DFT results

crystal & symmetry & system & theory & remark & result & experimental value \\
\hline
Nb$_3$V$_3$Sn$_2$ & R32 & - & DFT (LDA) & without LO-TO splitting & top zone-centre optical mode 241 1/cm & - \\
PZT 50/50 (Pb$_2$ZrTiO$_6$) & P4mm & - & DFT (r2SCAN) & - & harmonic average of the effective mass of holes over crystal directions 0.554 m₀ & - \\
YScGaN3 & I4mm & - & r2SCAN+rVV10 & - & theoretical direct gap E$_g$,dir 1.032 eV & - \\
ZrSi5C3Ge3 & P3m1 & - & PET-OMat-S (machine-learned potential) & - & volume per atom 15.1 Å³ per atom & - \\
KNaVO3 & C2/c & - & PBE+U & - & magnetization M 0.17 μB/atom & - \\
BaCoSO & Cmcm & no spin & DFT-PBEsol & doubtful & total energy with respect to the ferromagnetically initialised solution 111.0 meV per Co atom & - \\
WPI & - & sheet, on the lattice of WPBr & DFT-PBE & doubtful & E$_{vac}$ − E$_F$ 5.24 eV & - \\
LaIn$_2$Sn & P4/mmm & - & DFT-PBE & - & frequency of the lowest Γ-point optical mode (negative values denote imaginary frequencies) 47.90 1/cm & - \\
NaBiOTe & P4/nmm & - & optB88-vdW & doubtful: the gap is so narrow that the bands may be inverted & effective mass of electrons 0.17 m₀ & - \\
Fe$_2$AlB$_2$ MAB phase & - & (001) plane strained biaxially by -0.8% & DFT-PBE & - & mean density of states in a window of roughly ±0.2 eV centred on E$_F$ 0.370 states/eV per atom; spin polarization near the Fermi level -2.01 %; largest local magnetic moment (spin contribution) 1.375 Bohr magnetons; E(ε) − E(0) 1.594 meV atom⁻¹; avg. in-plane stress (+ = tension) -3.627 GPa & unstrained Fe2AlB2 (orthorhombic Fe2AlB2 type, Cmmm): ordered moment = 1 μB (powder, for Fe, magnetometry) \\
Ba3SnTi2O9 & Cmmm & - & LDA+U & - & volume per atom 13.0 Å³ per atom & - \\
AlPb2NbO6 & Pmm2 & - & DFT-PBE & doubtful & effective mass of electrons 0.80 m₀ & - \\
Co$_2$NiCu$_2$ & Imm2 & (010) plane strained biaxially by -0.5% & EAM (force field) & - & volume per atom 11.3 Å³ per atom & - \\
Cs$_2$NaAgF$_6$ & Fm$\bar{3}$m & - & DFT-PBEsol & - & frequency of the lowest Γ-point optical mode (negative values denote imaginary frequencies) -80.46 1/cm & - \\
Ti2MoFe & P2/m & - & DFT (r2SCAN) & doubtful & magnetization M 0.12 μB/atom & - \\
PdCo & R$\bar{3}$m & -2.25% (0001) biaxial strain, out-of-plane dimension fixed & AM05 & not the ground state & theoretical VBM–CBM gap 0.00 eV & unstrained Pd0.5Co0.5 (alloy): band gap = 0 eV (metallic, no gap) \\
CoPt2Ni3Si6 & P4mm & +1% biaxial strain in the (001) plane & PW91 & - & theoretical VBM–CBM gap 0.00 eV & - \\
MoWS$_2$Te$_2$ & P$\bar{6}$m2 & (0001) plane strained biaxially by -1.5% & PBE+D3(BJ) & - & E(ε) − E(0) 7.045 meV atom⁻¹; avg. in-plane stress (+ = tension) -3.666 GPa & - \\
MgBi$_2$Se$_4$ & - & atomically thin sheet & DFT-PBE & - & VBM depth below vacuum 4.88 eV & - \\
SnSi$_5$C$_6$ & P3m1 & -1% [1$\bar{1}$00] uniaxial strain & GFN1-xTB (tight binding) & - & volume per atom 11.5 Å³ per atom & - \\
MnFe$_4$ & I4/mmm & - & WC & doubtful & mean density of states in a window of roughly ±0.2 eV centred on E$_F$ 0.921 states/eV per atom; spin polarization near the Fermi level 10.16 %; largest local magnetic moment (spin contribution) 2.393 Bohr magnetons & - \\
Si$_2$GeO$_6$ & C222 & (100) plane strained biaxially by -1% & DFT-PBEsol & - & longest Ge–neighbour distance in the first coordination sphere 1.730 angstrom; (100) out-of-plane strain 0.989 % & - \\
Mg$_3$Zn$_5$O$_8$ & Pm & +2% (001) biaxial strain, out-of-plane dimension fixed & WC & - & E(ε) − E(0) 8.825 meV atom⁻¹; avg. in-plane stress (+ = tension) 5.533 GPa & - \\
Ta$_2$Ga$_3$ & P4/m & - & PW91 & doubtful: it includes the strain energy of another functional's geometry & enthalpy of formation -0.09 eV atom⁻¹ & - \\
Zr$_2$Nb$_4$C$_3$N$_3$ & P3m1 & - & DFT (r2SCAN) & - & mean density of states in a window of roughly ±0.4 eV centred on E$_F$ 0.274 states/eV per atom & - \\
γ-indium(III) sulfide & P$\bar{3}$m1 & (0001) plane strained biaxially by -1% & PBE+D3(BJ) & without LO-TO splitting & top zone-centre optical mode 297 1/cm & unstrained In2S3 (tetragonal defect spinel, I41/amd): highest zone-centre phonon = 367 cm⁻¹ (Raman scattering) \\
Pt$_2$CoPdGe$_2$Si$_2$ & Pm & - & DFT-PBEsol & - & volume per atom 14.5 Å³ per atom & - \\
TiZrS$_4$ & P3m1 & - & PBE+D3(BJ) & without LO-TO splitting & top zone-centre optical mode 365 1/cm & - \\
TaNb$_3$C$_2$N$_2$ & C2/m & (100) plane strained biaxially by +4.5% & AM05 & - & volume per atom 11.3 Å³ per atom & - \\
MgZnO$_2$ & P3m1 & -3% [0001] uniaxial strain & HSE06@PBE & - & theoretical direct gap E$_g$,dir 3.530 eV & MgZnO2 (alloy, P63mc): band gap = 4.5 eV (film) \\
InBSF4 & F-43m & - & DFT (LDA) & - & enthalpy of formation -2.07 eV atom⁻¹ & - \\
Cd$_4$SnSe$_5$ & I4/mmm & - & DFT-PBEsol & - & enthalpy of formation -0.46 eV atom⁻¹ & - \\